| compound | symmetry | system | theory | remark | cell volume per atom [Å³/atom] | experiment |
|---|---|---|---|---|---|---|
| HfWO4 | P4/mmm | - | PET-OMat-S (machine-learned potential) | - | 11 | - |
| HfTiMo2CN3 | P3m1 | - | GGA-PBE | - | 11 | - |
| Mg2HgZnO4 | I4mm | - | MACE-MPA-0 (machine-learned potential) | - | 12 | - |
| SrPbH4 | P-6m2 | - | LDA | - | 12 | - |
| chalcopyrite zinc tin arsenide | - | 6 GPa | PET-OMat-S (machine-learned potential) | - | 24 | ZnSnAs2 (I-42d) at ambient pressure: volume = 25.04 Å³/atom (diffraction) |
| GaAlAsSb | R3m | +1% biaxial strain in the (0001) plane | PBE+D3(BJ) | - | 27 | - |
| In2BiF | P4/nmm | -2.4% isotropic strain within the (001) plane | PBE+D3(BJ) | - | 25 | - |
| Li3PSeS3 | Ama2 | - | MACE-MPA-0+D3(BJ) (machine-learned potential) | - | 19 | - |
| ZnCd3O4 | P-43m | - | GGA-PBE | - | 16 | - |
| Mg2ZnO3 | P63mc | - | MACE-MPA-0 (machine-learned potential) | - | 12 | - |
| HfSnS4 | Cmmm | -1% isotropic strain within the (001) plane | GGA-PBE | - | 23 | - |
| Al2PAs | P-4m2 | - | GFN1-xTB (tight binding) | - | 21 | - |
| Hg2AsBr | P3m1 | - | GGA-PBEsol | doubtful | 31 | - |
| thallium bismuth sulfide (TlBiS2) | R-3m | +1.5% isotropic strain within the (0001) plane | PET-OMat-S (machine-learned potential) | - | 28 | unstrained TlBiS2 (R-3m): volume = 26.59 Å³/atom (295 K, diffraction) |
| alpha-quartz germanium dioxide | P3221 | - | WC | - | 13 | volume = 13.53 Å³/atom (diffraction) |
| Rb2Fe2O3F2 | C2/m | - | PBE+U | - | 19 | - |
| Sn3Ge4Te7 | C2/m | - | r²SCAN | - | 29 | - |
| TaNbP2 | Imm2 | uniaxial strain ε = +0.75% along [010] | GGA-PBE | - | 16 | - |
| LiNbO3-type zinc metagermanate | R3c | -2% isotropic strain within the (0001) plane | rigid-ion Morse (force field) | - | 9 | - |
| CdZnS2 | R3m | - | PET-MAD-S 1.6 (machine-learned potential) | - | 22 | - |
| LiCaHSnO4 | P21 | - | GGA-PBEsol | - | 12 | - |
| W | Im-3m | - | AM05 | - | 16 | volume = 15.85 Å³/atom (diffraction) |
| In3AlNSb3 | Pmm2 | -1% isotropic strain within the (001) plane | GGA-PBE | - | 29 | - |
| AgCrVO4 | Cmcm | - | PBE+U | - | 13 | - |
| W3CrO12 | Cm | 5 GPa | GGA-PBEsol | - | 13 | - |
| MgNiTi2O6 | R3 | -1% isotropic strain within the (0001) plane | GGA-PBEsol | - | 10 | - |
| VWN2 | Pmm2 | - | r²SCAN | - | 9 | - |
| InAl7N8 | Cmmm | - | PET-OMat-S+D3(BJ) (machine-learned potential) | - | 9 | - |
| CdI2-type platinum diselenide | - | - | rev-vdW-DF2 | - | 21 | volume = 20.18 Å³/atom (diffraction) |
| Cs2PbSe3 | C2/m | - | MS2 | - | 42 | - |
| NbTa | P4/mmm | - | TPSS | - | 18 | - |
| LiNbP3O10H | C2 | - | MACE-MPA-0 (machine-learned potential) | - | 17 | - |